Simulation summary

evGW0 gives Ruddlesden–Popper Ba$_3$Zr$_2$O$_7$ a theoretical energy band gap of 5.44 eV.
G0W0 with spin-orbit coupling predicts that MgBe$_2$Te$_3$ in No. 9 has a theoretical energy band gap of 3.12 eV.
DD-RSH-CAM gives baddeleyite-type scandium oxyfluoride a theoretical energy band gap of 8.44 eV.
r²SCAN predicts that SrMg$_5$Sb$_4$ in No. 164 has a theoretical energy band gap of 0.82 eV.
HSE06 predicts that Mg$_2$ZnO$_3$ in No. 71 has a theoretical energy band gap of 4.78 eV.
r²SCAN predicts that MoZnAl$_2$ in No. 119 has a theoretical energy band gap of 0.00 eV.
r²SCAN gives Cr$_3$FeAs$_4$ in No. 6 (NSP calculation) a theoretical energy band gap of 0.00 eV.
HSE06 predicts that Cd$_4$Te$_2$SeS in No. 121 has a theoretical energy band gap of 1.34 eV.
r²SCAN predicts that Hf$_2$Mn$_3$Ni in No. 166 has a theoretical energy band gap of 0.00 eV.
HSE06 gives MgZn$_2$Te$_3$ in No. 9 a theoretical energy band gap of 2.52 eV.
r²SCAN gives Li$_2$ThPt$_2$ in No. 166 a theoretical energy band gap of 0.00 eV.
HSE06 predicts that La$_2$O$_2$Se (lanthanum oxyselenide) in No. 164 has a theoretical energy band gap of 3.40 eV.
Experimentally, CuAlTe2 (I-42d) has a band gap of 2.18 eV (single crystal, 80 K, absorption edge from transmission and reflection). an optimally tuned hybrid with spin-orbit coupling gives CuAlTe$_2$ (copper aluminum ditelluride) in No. 122 a theoretical energy band gap of 2.15 eV.
DD-RSH-CAM with spin-orbit coupling predicts that zircon-type scandium arsenate has a theoretical energy band gap of 7.68 eV.
HSE06 gives pyrochlore yttrium dititanate a theoretical energy band gap of 4.50 eV.
HSE06 gives Ga2GeTe in I-42d a theoretical energy band gap of 1.03 eV.
DD-RSH-CAM with spin-orbit coupling gives K2Cd3F8 in R-3m a theoretical energy band gap of 10.16 eV.
r²SCAN predicts that V6Ga2H in I4/mmm has a theoretical energy band gap of 0.00 eV.
r²SCAN gives La2Ga6Al in Amm2 a theoretical energy band gap of 0.00 eV.
In the lab, CaF2 (fluorite, Fm-3m) shows a band gap of 12.2 eV (low temperature). an optimally tuned hybrid predicts that CaF$_2$ (calcium fluoride) in No. 62 has a theoretical energy band gap of 13.12 eV.
r²SCAN predicts that Ni$_2$ZrGe in No. 194 has a theoretical energy band gap of 0.00 eV.
HSE06 predicts that GaGeSe in No. 166 has a theoretical energy band gap of 1.03 eV.
HSE06 predicts that MgZnSe2 in I-42d has a theoretical energy band gap of 3.01 eV.
HSE06 gives MgCrO$_4$ (magnesium chromate) in No. 63 a theoretical energy band gap of 3.79 eV.